Computed values

r²SCAN predicts that Mg3GeS4 (I-42m) (on the lattice of Mg3GeSe4) has a static dielectric constant of 12.
r²SCAN predicts that ScNiRhSi2 (I-4m2) has a ρ<sub>calc</sub> of 6.005 g/cm3, an average distance from each atom to its closest neighbor of 2.443 angstrom, a lattice parameter a of 3.838 angstrom, a c-axis length of 9.865 angstrom and a ⟨d<sub>NN</sub>⟩ (Ni site, 4-fold coordination) of 2.324 angstrom.
MS1 predicts that wurtzite GaP (P63mc) (-0.8% uniaxial strain along [11-20]) has an energy relative to the unstrained structure of 0.740 meV per atom and an axial stress under uniaxial loading (tensile positive) of -1.495 GPa.
r²SCAN gives Al3 As1 N1 P1 (Imm2, #44) (under 10 GPa) (remark: without LO-TO splitting) a highest Γ-point phonon frequency of 586 cm-1.
HSE06 predicts that L21 MnCo<sub>2</sub>Al has a magnetic moment per atom of 1.8 μB per atom. When it is measured, the saturation moment per atom is 0.99 μB (polycrystal, 5 K, SQUID magnetometry).
PET-MAD-S 1.6 (machine-learned potential) predicts that Nb2 Sc1 Si2 (P4/mbm, #127) has a c<sub>44</sub> of 120.5 GPa, an isotropic Poisson ratio (VRH) of 0.203, a v<sub>L</sub> (polycrystal) of 7.043 km s⁻¹, a transverse acoustic velocity v<sub>T</sub> in polycrystalline form of 4.300 km s⁻¹ and a Debye temperature Θ<sub>D</sub> from the average sound velocity of 555.6 K.
MACE-MPA-0 (machine-learned potential) gives Ba2CaS3 (Immm) a G<sub>Hill</sub> of 26.52 GPa, a Young's modulus E in the Hill approximation of 66.35 GPa, an isotropic Poisson ratio (VRH) of 0.251, a v<sub>L</sub> (polycrystal) of 4.622 km s⁻¹, a transverse acoustic velocity v<sub>T</sub> in polycrystalline form of 2.664 km s⁻¹ and a Debye temperature Θ<sub>D</sub> from the average sound velocity of 282.1 K.
HSE06 predicts that Hf2Zr2GeSi (C2) has a calculated band gap E<sub>g</sub> of 0.0 eV.